At the rigid-ion Morse (force field) level, 2H delafossite CuAlO2 (ε_[0001] = -3%, uniaxial) shows a volume of 9.6 Å³/atom. As measured, unstrained CuAlO2 (P63/mmc) has a volume of 9.99 Å³/atom (diffraction).

According to PBE, BaSrIrO4 [I4mm] has a volume of 15.1 Å³/atom.

At the r2SCAN+rVV10 level, PbZnS2 [P3m1] shows a density of 5.440 g/cm3, an average nearest-neighbour interatomic distance of 2.449 Å, a lattice parameter along the a axis of 3.878 Å, a length of lattice vector c of 7.890 Å and a mean distance d_avg of the 4 nearest atoms from the Zn site of 2.353 Å.

According to PBEsol, SrBiCuS3 [Cmcm] has a formation enthalpy of -0.96 eV/atom.

According to AM05, Nb2Se5 [I4/mmm] has a volume of 39.3 Å³/atom.

At the vdW-DF-cx level, Na2ReMoO6 [R-3] (+2.4% shear, axes [1-100] and [0001]) shows a density of states N(E) averaged over approximately EF ± 0.2 eV of 0.272 states/eV per atom, an energy relative to the unstrained structure of 1.749 meV/atom and a shear stress of 2.389 GPa.

According to PBE, ZrSnS4 [Cmmm] (remark: doubtful: it includes the strain energy of another functional's geometry) has a formation enthalpy of -0.82 eV/atom.

According to r2SCAN, MnPtBi [P4_2/mmc] has a density of 11.41 g/cm3, an average nearest-neighbour interatomic distance of 2.792 Å, a lattice parameter along the a axis of 4.449 Å, a length of lattice vector c of 6.752 Å and a mean distance d_avg of the 10 nearest atoms from the Bi site of 3.051 Å.

According to PBE+D3(BJ), In8Te3Se3S2 [Pm] (remark: doubtful: the gap is so narrow that the bands may be inverted) has a hole effective mass mh* harmonically averaged over directions of 0.109 mₑ.

At the PBEsol level, NiGaZn2 [P4/mmm] ((001) in-plane biaxial strain of +1%) shows a calculated energy band gap of 0.00 eV.

At the SevenNet-l3i5 (machine-learned potential) level, Cr2CN [P-6m2] (ε_[0001] = -1.5%, uniaxial) shows a volume of 8.4 Å³/atom.

According to HSE06@PBE, CdZn2O3 [Cm] (ε_[100] = +2.25%, uniaxial) has a calculated energy band gap of 1.73 eV.